First-principles data

(110)-oriented tetragonal ordered RuGe0.2Si0.8 surface [P4/mmm, No. 123], 4.1 Å thick film; AM05 (remark: doubtful: it includes the strain energy of another functional's geometry); surface formation energy 2.18 J/m^2
vanadium diselenide (VSe2), Vac_Se (q = 0) in a sheet, 36 atoms/cell; DFT (r2SCAN) (remark: doubtful: the moment doesn't fit the electron count, so bands are partly filled on this k-mesh); net spin magnetisation per cell 9.864 μB; maximum spin magnetic moment on a single atom 1.038 μB
L12 Fe3Pt [Pm-3m, No. 221], Bi_Fe, substitution level 1/24; hybrid DFT (HSE06); DOS near EF (about ±0.4 eV) 0.364 states/eV per atom; spin polarisation of the electronic states near the Fermi level -47.83 %; net spin magnetisation per cell 73.8 μB; maximum spin magnetic moment on a single atom 3.446 μB
Ac2CoSnO6 [C2/m]; DFT (r2SCAN) (remark: not the ground state; doubtful); computed largest spacing between adjacent energy levels near the Fermi level 1.456 eV; computed occupied-unoccupied gap 1.456 eV
(100)-oriented tetragonal Rh2Pd surface [I4/mmm, No. 139], 8.1 Å thick film; WC (remark: doubtful: it includes the strain energy of another functional's geometry); surface formation energy 2.48 J/m^2
monoclinic Mo3Al8 [C2/m, No. 12], Sn_Al (site 2 of 4), substitution level 1/24; SG4; DOS near EF (about ±0.4 eV) 0.231 states/eV per atom
tetragonal Nb5Pd2 [I4/mmm, No. 139]; PET-OMat-S (machine-learned potential) (remark: without LO-TO splitting); highest optical phonon frequency at Γ 221 cm^-1
Lu4Co2Sn5 [C2/m]; DFT (r2SCAN); E_form -0.49 eV per atom
Ni3Sb2As2 [P21/c], (010) surface, 15.9 Å film; HISS; workfunction 4.98 eV
Th2N2Se [P-3m1], S substituting for Se, 1 in 6; DFT (r2SCAN); energy of substitution -0.32 eV
MgY2CoO6 [R-3]; DFT (PBEsol); magnetization M 0.10 μB per atom
monoclinic Sr2N2I [C2/c, No. 15]; r2SCAN-L; DOS near EF (about ±0.4 eV) 0.425 states/eV per atom
(11-20)-oriented trigonal SrAlSiH surface [P3m1, No. 156], 8.4 Å thick film; hybrid DFT (HSE06); computed Eg 1.14 eV; vs expt.: bulk SrAlSiH (P3m1): optical gap = 0.63 eV (at an unstated temperature, by optical absorption)
(001)-oriented monoclinic ZrTi2Nb6 surface [C2/m, No. 12], 14.0 Å thick film; HSE12s+SOC; DOS near EF (about ±0.2 eV) 1.238 states/eV per atom
SrCaSi [P4/nmm]; SevenNet-l3i5 (machine-learned potential); volume per atom 31.5 Å³ per atom; vs expt.: SrCaSi (Pnma): volume = 30.63 Å³/atom (diffraction)
Ge2Si7C [R3m], (11-20) surface, 5.6 Å film; hybrid DFT (HSE06); DOS near EF (about ±0.2 eV) 0.149 states/eV per atom
(110)-oriented monoclinic AgP3O8 surface [C2/m, No. 12], 8.2 Å thick film; hybrid DFT (HSE06); ⟨dNN⟩ 1.565 Å; film thickness measured between the outermost atomic centers 6.343 Å; minimum nearest-neighbour distance 1.449 Å
hexagonal ordered GaSe0.5S0.5 [P-6m2, No. 187], Ge_Ga (site 2 of 4), substitution level 1/24; DFT-LDA (remark: doubtful); computed largest spacing between adjacent energy levels near the Fermi level 0.471 eV
hexagonal CaYPd6 [P-6m2, No. 187], H_i (q = 0), 24 atoms/cell; DFT-LDA; DOS near EF (about ±0.4 eV) 0.721 states/eV per atom
orthorhombic BaSr3Sn2O8 [Amm2, No. 38]; rigid-ion Morse (force field); elastic Debye temperature θD 404.1 K
RbK3C4O4 [Amm2]; hybrid DFT (HSE06); average distance from Rb to its 9 nearest neighbors 2.941 Å
(10-10)-oriented rhombohedral ZrPd4Al3 surface [R-3m, No. 166], 5.0 Å thick film; HSEsol (remark: doubtful: it includes the strain energy of another functional's geometry); surface formation energy 1.60 J/m^2
dhcp FeH [P63/mmc], (11-20) surface, 6.5 Å film; r2SCAN+rVV10; computed Eg 0.00 eV
(101)-oriented bct tin surface [I4/mmm, No. 139], 10.3 Å thick film; r2SCAN+SOC; surface formation energy 0.34 J/m^2; vs expt.: Sn (I41/amd): mean surface energy = 0.685 J/m² (in Sn vapour, wire stretching)